Formula	Symmetry	System	experiment	Functional	Calculated band gap [eV]
α-BIBO	C2	-	band gap 4.55 eV (single crystal)	r²SCAN	4.4
Tl<sub>3</sub>AsS<sub>4</sub> fangite	-	-	band gap 1.8 eV	HSE06, corrected for spin-orbit coupling	2.5
zinc-blende cadmium(II) telluride	F-43m	geometry optimized at the r²SCAN+rVV10 level	band gap 1.5 eV (single crystal, 300 K, photoacoustic absorption edge)	mBJ	1.8
Pb<sub>7</sub>Bi<sub>4</sub>Se<sub>13</sub>	C2/m	-	band gap 0.29 eV (monoclinic)	HSEsol	0.8
skutterudite cobalt triphosphide	-	-	band gap 0.43 eV (skutterudite, 298 K)	r2SCAN+D3	0.0
hexagonal lanthanum(III) oxide	-	-	band gap 6.0 eV (approximate)	r2SCAN0	6.3
rock-salt SrSe	Fm-3m	on the r2SCAN+rVV10 structure	band gap 3.81 eV (single crystal, optical spectra)	an optimally tuned hybrid with spin-orbit coupling	3.8
CeVO4	I41/amd	-	band gap 1.8 eV (powder, diffuse reflectance)	r2SCAN+D4	0.0